DFT results

We ran DFT-HSE06 on MnRb₂Cl₄Br₂ (#139) and found that its calculated band gap is 1.43 eV. When VN2S6 (R3) is calculated with HSE06+D3(BJ), the calculated band gap is 0.00 eV. We ran HISS on In₄HgAs₄Se (#160) and found that its calculated band gap is 0.67 eV. We ran DFT-r2SCAN on CoIrNi4Cu2 (I4/mmm) and found that its calculated band gap is 0.00 eV. As measured, CoSb3 (skutterudite, Im-3) has a band gap of 0.04 eV (p-type, low-temperature quantum oscillations, Shubnikov-de Haas). We ran DD-RSH-CAM on cobalt triantimonide skutterudite (at p = 1.5 GPa) (remark: doubtful: the k-points may have missed a band edge, or a crossing of bands) and found that its calculated band gap is 0.83 eV. When LaYPS (R3m) is calculated with DFT-PBEsol, the calculated band gap is 0.00 eV. We ran SOGGA on Zn₂NaKAs₂ (#164) (at the lattice parameters of KNaZn₂P₂) and found that its calculated band gap is 0.71 eV. We ran HISS on In₂Zn₂PtPdTi₂ (#115) and found that its calculated band gap is 0.00 eV. When BiRbS2 (R-3m) is measured, the band gap is 1.36 eV (300 K, thermal gap). When BiRbS₂ (#160) is calculated with DD-RSH-CAM, the calculated band gap is 2.16 eV. When Al₄InP₅ (#160) (-0.5% (0001) biaxial strain) is calculated with WC, the calculated band gap is 0.93 eV. In experiments on Cu3Pt (disordered fcc (A1), Fm-3m), the band gap is 0 eV (metallic, no gap). When Cu₃Pt (#65) is calculated with OFR2, the calculated band gap is 0.00 eV. When PbFBr (P21/m) is calculated with DFT-HSE06, the calculated band gap is 3.82 eV. We ran DFT-HSE06 on GaAl₃Zn₄P₄O₄ (#1) and found that its calculated band gap is 2.20 eV. We ran r2SCAN+D3(BJ) on WY₂N₄ (#70) and found that its calculated band gap is 1.57 eV. We ran DFT-HSE06 on In₄TlI₂Br₃ (#44) and found that its calculated band gap is 1.93 eV. In experiments on unstrained CoPdO2 (R-3m), the band gap is 0 eV (a metal, no gap). When CoPdO₂ delafossite ([0001] axis strained uniaxially by +0.5%) is calculated with DFT-HSE06, the calculated band gap is 0.00 eV.